First-principles data

Mn3Ge (manganese germanide) (I4/mmm), -0.5% isotropic strain within the (100) plane by DFT-PBEsol (remark: not the ground state) → volume per atom 11 Å^3/atom
VPt3Zn2 intermetallic (P4/mmm) by DFT-PBEsol → volume per atom 14 Å^3/atom
dolomite CaMgC2O6 (R-3) by vdW-DF3-opt1 → volume per atom 11 Å^3/atom [lab value: volume 10.67 Å³/atom (diffraction)]
AgCo2Al3 intermetallic (P4/mmm) by MS-B86bl → volume per atom 13 Å^3/atom
Fe5In intermetallic (P-3m1) by optB88-vdW → volume per atom 13 Å^3/atom
CsRbBr2F2 (I4mm), at 3 GPa by optPBE-vdW → volume per atom 27 Å^3/atom
WMo2CoRu intermetallic (Fmm2) by hybrid DFT (HSE06) → volume per atom 14 Å^3/atom
YAuIn5 (P4/mmm) by PET-OMAD-S (machine-learned potential) → volume per atom 24 Å^3/atom
LiZn2GaO4 (I-42m) by SevenNet-l3i5 (machine-learned potential) → volume per atom 12 Å^3/atom
Zn2HgPI3 (Pm) by DFT-PBEsol → volume per atom 32 Å^3/atom
LiYTe2 (lithium yttrium telluride) (P-3m1) by DFT (r2SCAN) → volume per atom 29 Å^3/atom
WRh2Cu intermetallic (Pmmm) by AM05 → volume per atom 14 Å^3/atom
Hf5Cd intermetallic (P4/mmm), +1% [100] uniaxial strain by DFT-PBEsol → volume per atom 21 Å^3/atom
CsRb2NbSe3Te (Cm), +3% [010] uniaxial strain by AM05 → volume per atom 41 Å^3/atom
ZrRh2Cu (Fm-3m) by optB86b-vdW → volume per atom 15 Å^3/atom
Ba2AuO2I (R-3m) by MACE-MPA-0 (machine-learned potential) → volume per atom 30 Å^3/atom
Al3GaTe2SeS (Cm) by DFT (LDA) → volume per atom 27 Å^3/atom
Sn2CN4 (Aea2) by DFT (r2SCAN) → volume per atom 19 Å^3/atom
NbMoSiGe (Pmm2) by PET-OMAD-S (machine-learned potential) → volume per atom 16 Å^3/atom
ZrSe5 (zirconium selenide) (Cmcm) by r2SCAN+D3(BJ)-ATM → volume per atom 26 Å^3/atom
Sn2SiGe3 (P3m1) by HSE03 → volume per atom 26 Å^3/atom
Mg4IrCu intermetallic (I422), at 5 GPa by r2SCAN+SOC → volume per atom 17 Å^3/atom
HfW2AlN4 (hafnium tungsten aluminum nitride) (P3m1) by DFT-PBEsol → volume per atom 12 Å^3/atom
AgAuCuNbTe4 (P222) by PET-MAD-S 1.6 (machine-learned potential) → volume per atom 30 Å^3/atom
RhCo3Zn4 intermetallic (P4/mmm) by hybrid DFT (HSE06) (remark: doubtful: the cell isn't fully relaxed) → volume per atom 14 Å^3/atom
BaMgSe2 (barium magnesium selenide) (Cm) by DFT (r2SCAN) → volume per atom 28 Å^3/atom
Zr3Zn (Pm-3n) by TPSS → volume per atom 20 Å^3/atom
Ge5Sn3C6 (Cm) by DFT (r2SCAN) → volume per atom 16 Å^3/atom
SrY2F8 (C2/m) by vdW-DF-cx → volume per atom 13 Å^3/atom
TlScCdF6 (thallium scandium cadmium fluoride) (P312) by DFT-PBEsol → volume per atom 18 Å^3/atom
ScIrCoAl (F-43m) by DFT (LDA) → volume per atom 14 Å^3/atom
HfNbZn6 intermetallic (P4/mmm) by optB88-vdW → volume per atom 15 Å^3/atom